{"compound": "CaFe2BiO6", "space_group": "R3", "system": "no spin", "method": "DFT (PBEsol)", "volume [Å³ per atom]": 10.3}
{"compound": "orthorhombic TaCr2InB4 (tantalum chromium indium boride)", "space_group": "Pmmm, orthorhombic", "method": "N12", "volume [Å³ per atom]": 10.2}
{"compound": "cubic GeS", "space_group": "Fm-3m, cubic", "method": "MACE-MPA-0 (machine-learned potential)", "volume [Å³ per atom]": 20.3, "experiment": "GeS (Pnma): volume 20.48 Å³/atom (diffraction)"}
{"compound": "orthorhombic Pd2SrAsP3", "space_group": "Imm2, orthorhombic", "system": "(010) in-plane biaxial strain of +0.8%", "method": "HSE06 hybrid DFT", "volume [Å³ per atom]": 20.4}
{"compound": "tetragonal Cu3Ag intermetallic", "space_group": "I4/mmm, tetragonal", "method": "PBEsol+SOC", "volume [Å³ per atom]": 12.7}
{"compound": "trigonal Ta2VWN4 (tantalum vanadium tungsten nitride)", "space_group": "P3m1, trigonal", "method": "r2SCAN meta-GGA", "volume [Å³ per atom]": 10.1}
{"compound": "orthorhombic Al3B4P5As2", "space_group": "Imm2, orthorhombic", "system": "(010) in-plane biaxial strain of -1.5%", "method": "rMS-RPBEl", "volume [Å³ per atom]": 15.6}
{"compound": "monoclinic NaLiMnS2 (sodium lithium manganese sulfide)", "space_group": "Cm, monoclinic", "method": "DFT (PBEsol)", "volume [Å³ per atom]": 18.1}
{"compound": "monoclinic CuMgAlSe3 (copper magnesium aluminum selenide)", "space_group": "Cm, monoclinic", "method": "SG4", "volume [Å³ per atom]": 22.8}
{"compound": "trigonal Sr3RuFe2Se9 (strontium ruthenium iron selenide)", "space_group": "P-3m1, trigonal", "method": "r2SCAN meta-GGA", "remark": "doubtful", "volume [Å³ per atom]": 24.4}
{"compound": "tetragonal IrRh2Pt12 intermetallic", "space_group": "I4/m, tetragonal", "system": "pressurized to 20 GPa", "method": "vdW-DF3-opt2", "volume [Å³ per atom]": 14.1}
{"compound": "orthorhombic NbW5Mo intermetallic", "space_group": "Fmm2, orthorhombic", "system": "(001) in-plane biaxial strain of +2.25%", "method": "r2SCAN meta-GGA", "volume [Å³ per atom]": 16.5}
{"compound": "alpha-N", "space_group": "Pa-3, cubic", "system": "pressurized to 1 GPa", "method": "DFT-LDA", "volume [Å³ per atom]": 14.3}
{"compound": "cubic Ta2MoOs intermetallic", "space_group": "Fm-3m, cubic", "method": "PET-OMat-S (machine-learned potential)", "volume [Å³ per atom]": 16.5}
{"compound": "TiMo3Se7Te", "space_group": "P3m1", "method": "rev-vdW-DF2", "volume [Å³ per atom]": 21.4}
{"compound": "hexagonal Ru2Si (ruthenium silicide)", "space_group": "P-62m, hexagonal", "method": "DFT (PBEsol)", "volume [Å³ per atom]": 12.9}
{"compound": "tetragonal Cu2Sb2O2SSe", "space_group": "P4mm, tetragonal", "method": "r2SCAN+D3(BJ)", "volume [Å³ per atom]": 15.4}
{"compound": "orthorhombic Fe9Mo3Co2 intermetallic", "space_group": "Amm2, orthorhombic", "system": "pressurized to 15 GPa", "method": "r2SCAN meta-GGA", "remark": "doubtful", "volume [Å³ per atom]": 11.7}
{"compound": "ScCr2B6", "space_group": "P6/mmm", "method": "SevenNet-l3i5 (machine-learned potential)", "volume [Å³ per atom]": 8.3}
{"compound": "SrAg2SiTe4", "space_group": "I222", "method": "DFT-LDA", "volume [Å³ per atom]": 28.1}
{"compound": "tetragonal EuSrTi2O6 (europium strontium titanium oxide)", "space_group": "I-42m, tetragonal", "method": "DFT (PBEsol)", "volume [Å³ per atom]": 11.7}
{"compound": "cubic TiNiAgAl intermetallic", "space_group": "F-43m, cubic", "method": "DFT (PBEsol)", "volume [Å³ per atom]": 14.1}
{"compound": "SnSi4", "space_group": "I-4m2", "system": "-1% biaxial strain in the (001) plane", "method": "r2SCAN meta-GGA", "volume [Å³ per atom]": 22.4}
{"compound": "orthorhombic CuMnWReTa4", "space_group": "Pmm2, orthorhombic", "method": "DFT (PBEsol)", "volume [Å³ per atom]": 15.3}